First-principles data

CsAgMgTe2 [I-4m2, #119], uniaxially strained by +1.5% along [100]; HSE06; calculated minimum vertical band gap 2.430 eV
MoFeIr2 [I-4m2]; r2SCAN; wavenumber of the lowest-lying optical phonon at the Brillouin zone centre (negative if imaginary) 121.6 cm^-1
ordered ZnS0.6Te0.4 [Imm2, #44]; PBEsol; ΔHf -0.61 eV atom⁻¹
CaLa2Cd3 [P4/mmm, #123], using the CaLa2Zn3 cell parameters; HISS; calculated bandgap 0.00 eV
Sc4Ga3N7 [R3m, #160]; GW (G0W0@r²SCAN); calculated bandgap 1.52 eV
Ti2Au [I4/mmm, #139]; AM05; wavenumber of the lowest-lying optical phonon at the Brillouin zone centre (negative if imaginary) 127.1 cm^-1
Na2CaHfTe4 [P2/m, #10], external pressure of 2 GPa; PBEsol (remark: doubtful: differences from other cells or methods may come from unequal k-meshes, smearings or other settings); wavenumber of the lowest-lying optical phonon at the Brillouin zone centre (negative if imaginary) 45.91 cm^-1
ordered Mg0.5Zn0.5O [P-4m2, #115]; QSGW; calculated minimum vertical band gap 5.558 eV [observed: Mg0.5Zn0.5O (alloy, P63mc): band gap = 4.5 eV (film)]